Simulation summary

Q: What does r²SCAN give for the (10-10) surface of PtAu (space group R-3m) (4.9 Å film) (remark: doubtful: it includes the strain energy of another functional's geometry)?
A: The surface energy is 1.4 J/m2.

Task: estimate the r²SCAN+D3(BJ) result for the (100) surface of SrAuSi3 (space group I4mm) (4.4 Å film).
Answer: density of states within about 0.2 eV of the Fermi energy 0.481 states/eV per atom

Q: What does MACE-MPA-0 (machine-learned potential) give for a neutral Se vacancy (next to 3 Sn) in a sheet of PbSnSe2Te (35-atom cell, from the pure elements) (remark: doubtful)?
A: The formation energy is 0.8 eV.

In experiments on GeSe (Pnma), the band gap is 1.26 eV (nanostructure, 4 layers, diffuse reflectance).
Task: estimate the GLLB-SC result for an ultrathin sheet of orthorhombic GeSe (thickness of 2 layers).
Answer: calculated band-gap energy 1.7 eV

Task: estimate the r²SCAN result for a Pt atom occupying a Ru lattice site (Pt_Ru) in ruthenium germanide (RuGe) (space group Pm-3m) (1/16 substitution) (remark: doubtful).
Answer: total spin magnetic moment of the cell 0.222 Bohr magnetons and largest local spin magnetic moment μ_spin 0.111 Bohr magnetons

Task: estimate the rSCAN result for a Cd atom occupying an Al lattice site (Cd_Al) in intermetallic Rh₃Al (space group P6₃/mmc) (1/6 substitution) (remark: doubtful: it includes the strain energy of another functional's geometry).
Answer: substitution energy E_sub 2.4 eV

Q: What does r²SCAN+D3(BJ) give for a neutral W monovacancy (V_W) (site 3 of 4) in ordered WSe₀.₅Te₁.₅ (space group Pm) (pure-element reservoirs, 24-atom supercell)?
A: The formation energy is 2.0 eV.

Task: estimate the PBE+D3(BJ) result for a neutral S monovacancy (V_S) (site 3 of 3) in ordered TiS₁.₅Se₀.₅ (space group P3m1) (pure-element reservoirs, 24-atom supercell).
Answer: formation energy 3.1 eV

Task: estimate the r²SCAN result for a neutral Ta monovacancy (V_Ta) in aluminum tantalum oxide (AlTaO₄) (space group P2/c) (24 atoms per supercell).
Answer: total spin magnetic moment of the cell 5 Bohr magnetons and largest local spin magnetic moment μ_spin 0.767 Bohr magnetons

Q: What does PBEsol+D3(BJ) give for an ultrathin sheet of indium telluride (InTe) (space group R3m) (thickness of 3 layers)?
A: The m_h* (harmonic average over directions) is 0.866 mₑ.

Q: What does MACE-MPA-0 (machine-learned potential) give for As substituting for S in Cd3S2Se (space group P-3m1) (1 in 8)?
A: The substitution energy E_sub is 1.3 eV.

Task: estimate the r²SCAN result for an ultrathin sheet of gallium selenide (GaSe).
Answer: length of lattice vector a 3.767 Å and z_max − z_min of the atomic positions 4.754 Å